First-principles data

Calculations on Li4AgNI2 (space group No. 71) with r2SCAN yield an electron effective mass of 0.28 electron masses.
Calculations on NaZnSb (space group P63/mmc) with PBEsol (remark: without LO-TO splitting) yield a highest zone-center phonon of 221 cm⁻¹.
Calculations on Al3P2As (space group No. 156) with HSE06+BSE yield a refractive index at 589 nm with excitons of 3.215.
With PBEsol, we obtain for Co2GaAl (space group No. 123) a volume of 11 Å³ per atom.
With r2SCAN, we obtain for MgLa2SnO6 (space group No. 148) (uniaxial strain ε = +0.8% along [0001]) a static dielectric constant of 54. Measurements on unstrained MgLa2SnO6 (P21/c) find a static permittivity of 19.7 (powder, Hakki-Coleman microwave resonator).
Calculations on kotulskite (PdTe) (space group P63/mmc) (+2.4% biaxial strain in the (10-10) plane) with PET-MAD-S 1.6 (machine-learned potential) yield a lowest optical phonon at the zone centre (negative if imaginary) of 60.10 cm⁻¹.
With r2SCAN, we obtain for Zr4Ta4AgAu3 (space group I4mm) a lattice constant a of 4.905 Å, a lattice constant c of 19.13 Å, a density of 12.90 g/cm³ and a mean distance to the nearest neighbour of 2.858 Å.
Calculations on W3NbRh2 (space group No. 42) with PBEsol yield a lowest optical phonon at the zone centre (negative if imaginary) of -40.22 cm⁻¹.
Calculations on Zr2SSe2Te (space group No. 156) with rVV10 yield a formation energy of -1.3 eV per atom.
Calculations on TiNbIr6 (space group P4/mmm) with r2SCAN+SOC yield a volume of 15 Å³ per atom.
Calculations on Nb5Hf (space group No. 12) (uniaxial strain ε = -1.5% along [100]) with WC yield a density of states within about 0.2 eV of the Fermi level of 1.476 states/eV per atom.
Calculations on Nb4WC2N3 (space group No. 187) with MACE-MPA-0 (machine-learned potential) yield a shear modulus (Hill average) of 156.4 GPa, a Young's modulus (Hill average) of 414.2 GPa, an elastic constant C11 of 642.5 GPa, an elastic constant C12 of 278.8 GPa, an elastic constant C13 of 247.1 GPa and an elastic constant C33 of 695.6 GPa.
Calculations on Mg3Zn2Te5 (space group No. 119) (+2.25% [001] uniaxial strain, lateral dimensions fixed) with r2SCAN (remark: without LO-TO splitting) yield a highest zone-center phonon of 293 cm⁻¹.
With MS-B86bl, we obtain for RaSrSTe (space group No. 160) (+3% [0001] uniaxial strain, lateral dimensions fixed) an energy relative to the unstrained cell of 5.557 meV/atom and a uniaxial stress, positive in tension of 1.677 GPa.
Calculations on CsRbNa2Zr2O6 (space group No. 38) with HSE06 yield a formation energy of -2.6 eV per atom.
Calculations on Li3Sb (space group No. 71) with r2SCAN yield a hole mass (harmonic mean over directions) of 0.295 m_e.
Calculations on LiTlSSe (space group No. 24) with HISS+SOC yield a theoretical band gap of 2.1 eV.
Calculations on Mn4Pt3Ni (space group P4/mmm) with LDA (VWN) yield a density of states within about 0.2 eV of the Fermi level of 0.610 states/eV per atom, a spin polarisation near the Fermi level of -25.74 % and a largest spin moment on one atom of 3.702 μB.
With PBEsol, we obtain for Cs2AuBr (space group R-3m) (remark: without LO-TO splitting) a highest zone-center phonon of 77 cm⁻¹.
With PBEsol, we obtain for CsZn4BiAs2 (space group No. 123) a volume of 24 Å³ per atom.
Calculations on beta-SbO2 (space group No. 15) with HSE06 yield a theoretical band gap of 3.4 eV. Experimentally, SbO2 (Pna21) has a band gap of 3.26 eV (powder, UV-vis absorption at room temperature).
With r2SCAN, we obtain for BaLaCu2Bi2 (space group No. 164) a volume of 28 Å³ per atom.
Calculations on ScInN2 (space group No. 160) with PET-MAD-S 1.6+D3(BJ) (machine-learned potential) yield a shear modulus (Hill average) of 47.28 GPa, a Young's modulus (Hill average) of 127.4 GPa, an elastic constant C11 of 226.1 GPa, an elastic constant C12 of 106.8 GPa, an elastic constant C13 of 86.13 GPa and an elastic constant C33 of 238.9 GPa.
With vdW-DF2, we obtain for V2AgPd5 (space group No. 139) (remark: not the ground state) a volume of 17 Å³ per atom.